Simulation summary

Q: What does DFT (PBEsol) give for Ga$_{2}$ScAlO$_{6}$ (space group R$\bar{3}$)?
A: The wavenumber of the lowest-lying optical phonon at the Brillouin zone centre (negative if imaginary) is 138.6 cm^-1, the average electronic part of the relative permittivity is 4.105, the polarization-averaged long-wavelength refractive index is 2.026 and the double refraction (n$_{e}$ − n$_{o}$) is -0.195.

Q: What does GW (G0W0 from PBE) give for Al$_{3}$InP$_{4}$ (space group P$\bar{4}$3m)?
A: The computed E$_{g}$ is 2.30 eV.

Q: What does DFT (PBEsol) give for Na2FeCdAs2 (space group P-4m2) (spins alternating (110) planes) (remark: doubtful)?
A: The density of states within about 0.4 eV of the Fermi energy is 0.601 states/eV per atom.

Task: estimate the DFT (PBEsol) result for lead zirconate titanate 50/50 (Pb$_{2}$ZrTiO$_{6}$) (space group P4/mmm).
Answer: cell volume per atom 13.2 Å3/atom

Task: estimate the CHGNet 0.3.0 (machine-learned potential) result for TiSi$_{2}$O$_{6}$ (space group C222) (+2% equibiaxial strain in (001)).
Answer: cell volume per atom 16.3 Å3/atom

Task: estimate the DFT (PBE) result for AuIn (space group Cmmm) (at 4.5 gigapascals).
Answer: cell volume per atom 20.2 Å3/atom

Q: What does DFT (r2SCAN) give for LiPt$_{2}$Sn (space group P6$_{3}$/mmc) (+0.75% equibiaxial strain in (0001))?
A: The cell volume per atom is 17.7 Å3/atom.

Task: estimate the rev-vdW-DF2 result for CuSn3O4 (space group P4mm) (+1% biaxial strain in the (001) plane, other dimensions held).
Answer: computed E$_{g}$ 0.00 eV

Q: What does DFT (r2SCAN) give for Sr2InMnO5F (space group Pmmm) (remark: not the ground state)?
A: The magnetic moment per atom is 0.31 μ_B/atom.

Task: estimate the DFT (LDA) result for YScAlN3 (space group Cm) (+3% uniaxial strain along [010]) (remark: doubtful: the gap is so narrow that the bands may be inverted).
Answer: electron band mass 0.29 m₀

Q: What does r2SCAN+D3(BJ)-ATM give for cubic boron monophosphide?
A: The computed E$_{g}$ (direct) is 3.615 eV.
Experiment gives BP (F-43m) a smallest direct gap of 4.25 eV (film, photo- and electroreflectance).

Q: What does PBE+SOC give for WIr (space group P4/mmm)?
A: The density of states within about 0.2 eV of the Fermi energy is 0.478 states/eV per atom and the average v$_{F}$ is 7.238 10⁵ m/s.

Q: What does DFT (PBEsol) give for Hf$_{5}$GaSn$_{3}$ (space group P6$_{3}$/mcm) (under uniaxial strain of -1.5% in the [1$\bar{1}$00] direction, other dimensions fixed)?
A: The computed E$_{g}$ is 0.00 eV.

Task: estimate the PBE+D3(BJ) result for HfTi$_{4}$Se$_{10}$ (space group P$\bar{3}$m1) (-3.6% equibiaxial strain in (0001)).
Answer: cell volume per atom 20.1 Å3/atom

Task: estimate the PBE+D3(BJ) result for HfVSSe$_{3}$ (space group P3m1) (+1% [1$\bar{1}$00] uniaxial strain).
Answer: a 3.553 angstrom, c lattice constant 23.28 angstrom, ρ$_{calc}$ 6.543 g/cm3, mean nearest-neighbour distance 2.550 angstrom, shortest Se nearest-neighbour distance 2.517 angstrom and maximum distance from Se to its first-shell neighbors 2.644 angstrom

Task: estimate the DFT (PBE) result for HgZn$_{2}$S$_{3}$ (space group P6$_{3}$mc).
Answer: a 3.958 angstrom, c lattice constant 19.70 angstrom, ρ$_{calc}$ 5.310 g/cm3 and mean nearest-neighbour distance 2.391 angstrom